{"formula": "ZnS", "sg": "P63mc, No. 186", "case": "initial space group P63mc, form 1", "xc": "HSE06@PBE", "calculated direct band gap [eV]": 3.163, "measured": "ZnS (zincblende, F-43m): band gap = 3.8 eV (direct)"}
{"formula": "Zr2LaNaO6", "sg": "Fm-3m, No. 225", "xc": "r²SCAN", "calculated direct band gap [eV]": 3.107}
{"formula": "Al2GaAs2P", "sg": "Cm, No. 8", "case": "[100] axis strained by +3.6%, remaining dimensions unchanged", "xc": "HSE06@PBE", "calculated direct band gap [eV]": 1.949}
{"formula": "PtSnS4", "sg": "P2/m, No. 10", "xc": "HSE06@PBE", "calculated direct band gap [eV]": 1.693}
{"formula": "otavite (CdCO3)", "xc": "r²SCAN", "calculated direct band gap [eV]": 4.402}
{"formula": "Li2S", "sg": "Fm-3m", "xc": "HSE06", "calculated direct band gap [eV]": 5.709}
{"formula": "VTa3Se10", "sg": "Amm2, No. 38", "xc": "AM05", "calculated direct band gap [eV]": 0.255}
{"formula": "ordered Mg0.5Zn0.5O", "sg": "R-3m, No. 166", "xc": "HSE06@PBE", "calculated direct band gap [eV]": 4.844, "measured": "Mg0.5Zn0.5O (alloy, P63mc): band gap = 4.5 eV (film)"}
{"formula": "TaAlCa2O6", "sg": "P4/mmm, No. 123", "xc": "PBEsol", "calculated direct band gap [eV]": 2.256}
{"formula": "TaYO4", "sg": "P21, No. 4", "case": "under +3.38% shear between [001] and [010]", "xc": "PBEsol", "calculated direct band gap [eV]": 3.333, "measured": "unstrained TaYO4 (C2/c): band gap = 5.0 eV (transmittance)"}
{"formula": "scheelite WSrO4", "sg": "I41/a, No. 88", "case": "[001] axis strained uniaxially by +1.2%", "xc": "mBJ", "calculated direct band gap [eV]": 5.340}
{"formula": "HfO2", "sg": "P42/nmc, No. 137", "xc": "PBEsol", "calculated direct band gap [eV]": 4.648, "measured": "HfO2 (monoclinic, P21/c): smallest direct gap = 5.61 eV (powder, 300 K, diffuse reflectance)"}
{"formula": "θ-Al2O3", "sg": "C2/m, No. 12", "case": "biaxially strained by -3% in the (001) plane", "xc": "PBE+D3", "calculated direct band gap [eV]": 5.258, "measured": "unstrained Al2O3 (corundum (alpha), R-3c): optical gap = 8.8 eV (300 K, optical spectroscopy)"}
{"formula": "Ga2Al2P3As", "sg": "Pm, No. 6", "xc": "HSE06@PBE", "calculated direct band gap [eV]": 2.131}
{"formula": "wurtzite GaN", "sg": "P63mc", "case": "-1.5% biaxial strain in the (11-20) plane", "xc": "GW (G₀W₀@PBE)", "calculated direct band gap [eV]": 3.187, "measured": "unstrained GaN (wurtzite, P63mc): band gap = 3.4 eV (optical)"}
{"formula": "Mg3PbSe2Te2", "sg": "R3m, No. 160", "xc": "PBE", "calculated direct band gap [eV]": 1.294}
{"formula": "WSe3", "sg": "P4/ncc, No. 130", "case": "biaxially strained by -1% in the (001) plane", "xc": "HSE06", "calculated direct band gap [eV]": 0.728}
{"formula": "NaBrF6", "sg": "R-3, No. 148", "xc": "PBE0@PBE", "calculated direct band gap [eV]": 5.691}
{"formula": "GeSe", "case": "sheet, -1.5% biaxial strain in its plane", "xc": "HSEsol", "calculated direct band gap [eV]": 1.064}
{"formula": "TiGeO4", "sg": "Cmmm, No. 65", "xc": "GW (G₀W₀@PBE)", "calculated direct band gap [eV]": 2.780}
{"formula": "MoWS2Se2", "case": "isolated sheet, +3.2% uniaxial strain along the shortest lattice vector", "xc": "HSE06", "calculated direct band gap [eV]": 1.881}
{"formula": "YGaN2", "sg": "P-4m2", "case": "-0.75% uniaxial strain along [001]", "xc": "HSE06@PBE", "calculated direct band gap [eV]": 2.790}
{"formula": "Ir2LiNaO4", "sg": "P2/m, No. 10", "case": "biaxially strained by +2.4% in the (010) plane", "xc": "HSE06@PBE", "calculated direct band gap [eV]": 2.844}
{"formula": "LuAuSSe", "sg": "R3m, No. 160", "case": "in the AuInSSe lattice", "xc": "PBE", "calculated direct band gap [eV]": 1.540}